First-principles data

Q: What does HSE06@PBE give for the (11-20) surface of GaAlSb2 (space group R3m) (6.6 Å film)?
A: The calculated bandgap is 0.57 eV.

Q: What does HSE06@PBE give for 2H-WTe2 (space group P6_3/mmc) (remark: doubtful: the step to a band edge, which was taken from another method's bands, may not hold here)?
A: The calculated bandgap is 1.21 eV.
When WTe2 (Pmn21) is measured, the band gap is 0.07 eV (nanostructure, 1 layer, micro-focus laser ARPES at 30-40 K).

Q: What does DFT-r2SCAN give for the (11-20) face of rhombohedral NaCrSe2 (sodium chromium selenide) (space group R-3m) (3.7 Å thick film)?
A: The calculated bandgap is 0.00 eV.

Task: estimate the GLLB-SC result for rhombohedral CdPbSeTe(11-20) (space group R3m) (8.7 Å thick film).
Answer: calculated bandgap 2.82 eV

Q: What does GW (G₀W₀@PBE) give for cubic AlSb (aluminum antimonide) (space group F-43m)?
A: The calculated bandgap is 1.64 eV.
As measured, AlSb (F-43m) has a band gap of 1.6 eV (sphalerite, 298 K).

Q: What does DFT-PBE give for rhombohedral TiZrCS(11-20) (space group R3m) (6.7 Å thick film)?
A: The calculated bandgap is 0.00 eV.

Q: What does DFT-PBE give for the (100) face of tetragonal LiBeP (lithium beryllium phosphide) (space group P4/nmm) (9.0 Å thick film)?
A: The calculated bandgap is 1.32 eV.

Task: estimate the HSE06@PBE result for cubic LaOF(110) (space group F-43m) (4.1 Å thick film).
Answer: calculated bandgap 5.53 eV

Q: What does HSE06@PBE give for triclinic TaYBr3Cl5 (space group P1)?
A: The calculated bandgap is 2.77 eV.

Q: What does DFT-PBEsol give for the (110) surface of TiS2 (space group I-42d) (7.6 Å film) (remark: doubtful: the cells may differ in a second way, such as a distortion that only some of them made, so their differences needn't come from the stated change)?
A: The calculated bandgap is 1.04 eV.
As measured, bulk TiS2 (C6, P-3m1) has an optical gap of 0.7 eV (298 K, Ti1+xS2, x near 0).

Q: What does DFT-PBEsol give for trigonal Ni-Au-In compound Ni2AuIn2(11-20) (space group P3m1) (6.4 Å thick film)?
A: The calculated bandgap is 0.00 eV.

Q: What does PBE0 give for trigonal CdZnCs2Cl3Br3 (space group P3m1)?
A: The calculated bandgap is 5.26 eV.